[optPBE-vdW] Ba1 Se2 (C2/m): cell volume per atom = 32.0 A^3/atom; vs lab value: Ba1 Se2 (C2/c): volume = 33.10 Å³/atom (diffraction)
[DFT-PBEsol] Ag4Pt2InAl (P-6m2): cell volume per atom = 17.8 A^3/atom